Simulation summary

Formula & Space group & Case & Functional & Result & lab value \\
\hline
MgHgO2 & Pmn21, no. 31 & - & SevenNet-0 (machine-learned potential) & lowest zone-centre optic mode frequency (negative when imaginary) 17.22 1/cm & - \\
Zr2Nb4C3N3 & P3m1, no. 156 & on the lattice of Ta2Nb4C3N3 & DFT-PBE & D(E) averaged from about 0.4 eV below to about 0.4 eV above EF 0.302 states/eV per atom & - \\
SrCu2PbSe4 & Ama2, no. 40 & - & DFT-PBEsol & formation energy from the elements -0.63 eV/atom & - \\
CdZn3O4 & Amm2, no. 38 & - & HSE06@PBE & calculated minimum direct band gap 1.746 eV & CdZn3O4 (alloy, P63mc): band gap = 2.46 eV (film, near-band-edge luminescence) \\